DFT results

formula & space group & case & theory & remark & result & observed \\
\hline
Pb2YOsO6 & #12 & - & r2SCAN & - & mean atomic volume 14.0 Å³/atom & - \\
RbFeO2 & P41212 & - & r2SCAN & - & crystallographic density Dx 4.20 g/cm^3; atomization energy per atom 4.56 eV per atom & - \\
PbIF & #62 & - & HSE06 & - & calculated minimum direct band gap 3.82 eV & - \\
CaBe2Sb2 & #164 & - & r2SCAN & - & crystallographic density Dx 4.52 g/cm^3; energy relative to competing phases 50 meV per atom & - \\
BeFe4S5 & #85 & - & r2SCAN+rVV10 & - & formation energy from the elements -0.57 eV per atom & - \\
LiLa5S8 & #82 & - & r2SCAN & the crystal is unstable & energy required to release solid S 2.72 eV per atom & - \\
MnCuAs & #189 & transition: Néel & PBE force theorem & - & Curie-Weiss temperature ΘCW from force-theorem exchange parameters -1433 K & - \\
Zr2PTe2 & #164 & - & r2SCAN+rVV10 & - & mean atomic volume 25.6 Å³/atom & - \\
RaWO4 & #88 & - & HSE06 & - & calculated minimum direct band gap 6.43 eV & - \\
Li5O(BO3) & P1 & - & HSE06 & - & calculated minimum direct band gap 6.15 eV & - \\
NaErP2S6 & #2 & - & HSE06 & 4f levels left out & calculated band gap Eg 3.57 eV & - \\
GaZrTe & #129 & - & r2SCAN & - & mean atomic volume 22.0 Å³/atom & - \\
Rb2TiSb2S6 & #148 & - & HSE06 & - & calculated band gap Eg 1.79 eV & - \\
Li2BaAs2 & #139 & - & PBE & - & crystallographic density Dx 4.49 g/cm^3; energy relative to competing phases -24 meV per atom; atomization energy per atom 3.09 eV per atom; density of states at the Fermi level 0.04 per eV per atom & - \\
SrCa4La2Hg & P4/mmm & - & r2SCAN & - & mean atomic volume 40.7 Å³/atom & - \\
Co3MnF12 & #2 & - & r2SCAN+U & - & calculated band gap Eg 1.46 eV & - \\
RhAsO4 & #109 & - & r2SCAN & - & net magnetization 0.00 μB/atom & - \\
LiMg2AgC6 & #8 & - & HSE06 & - & calculated band gap Eg 3.50 eV & - \\
MnOF & #33 & - & r2SCAN+U & - & formation energy from the elements -2.33 eV per atom & - \\
CsRbV2F6 & #225 & - & r2SCAN+U & - & crystallographic density Dx 4.74 g/cm^3; energy relative to competing phases 9 meV per atom & - \\
double perovskite Cs2KAgF6 & - & - & r2SCAN+rVV10 & - & net magnetization 0.00 μB/atom & - \\
LaZnSi & #194 & - & PBE & - & crystallographic density Dx 5.69 g/cm^3; energy relative to competing phases -67 meV per atom; atomization energy per atom 3.95 eV per atom; density of states at the Fermi level 0.78 per eV per atom & - \\
Sr(PF6)2 & P-4m2 & - & HSE06 & - & calculated band gap Eg 10.21 eV & - \\
MgNi & #221 & - & r2SCAN & - & crystallographic density Dx 5.02 g/cm^3; energy relative to competing phases 54 meV per atom; atomization energy per atom 3.27 eV per atom; density of states at the Fermi level 0.31 per eV per atom & - \\
RbAgC2 & #123 & - & r2SCAN & - & net magnetization 0.00 μB/atom & - \\
CrAsO4 & #109 & start: HSE06 & DFT (HSE06) & - & HSE06 starting-point band gap for G0W0 2.11 eV & - \\
tetragonal KN3 & I4/mcm & - & diffusion Monte Carlo on cohesion (with LDA's fixed nodes) & - & diffusion Monte Carlo cohesive energy 3.88 eV per atom & - \\
NaLiTe & P-62m & - & HSEsol & - & mean atomic volume 23.9 Å³/atom & NaLiTe (Pnma): volume 25.07 Å³/atom (diffraction) \\
Ni5H & I4/m & double counting: fixed, kelvin: 600 & PBEsol+DMFT at 600 K with a fixed double counting & - & magnetic-ion character at the poorer band edge in DMFT, set to 0 if gapless or if a wide band determines the gap 0.0 % & - \\
Ti5O8 & #216 & double counting: fixed, kelvin: 600 & PBEsol+DMFT at 600 K with a fixed double counting & - & magnetic-ion character at the poorer band edge in DMFT, set to 0 if gapless or if a wide band determines the gap 0.0 % & - \\
Ba3V2O7 & #139 & - & r2SCAN+U+rVV10 & - & mean atomic volume 13.9 Å³/atom & - \\
Rb2Ba2V3F12 & #147 & - & r2SCAN+rVV10 & - & crystallographic density Dx 4.94 g/cm^3; atomization energy per atom 5.10 eV per atom & - \\